Compound & Symmetry & System & Method & Result & observed \\
\hline
hcp Pt & P63/mmc & (11-20) surface, 6.9 Å film & RPBE & E$_{vac}$ − E$_F$ 4.65 eV & Pt (Fm-3m): work function 5.65 eV (photoelectric effect and contact potential difference) \\
BiMn2SbO6 & R3 & neutral Sb-on-Mn antisite (site 2 of 2), 30-atom cell & PBEsol & net magnetic moment of the simulation cell (spin only) 22 μ_B; largest local spin magnetic moment μ$_{spin}$ 4.183 μ_B & - \\
SiO2 & P1 & Al substituting for Si (site 1 of 4), 1 in 8 & PBEsol & net magnetic moment of the simulation cell (spin only) 1 μ_B; largest local spin magnetic moment μ$_{spin}$ 0.229 μ_B & - \\
Ni2SiO4 & Fd-3m & Ga substituting for Si, 1 in 4 & MS2 & net magnetic moment of the simulation cell (spin only) 15 μ_B; largest local spin magnetic moment μ$_{spin}$ 1.646 μ_B & - \\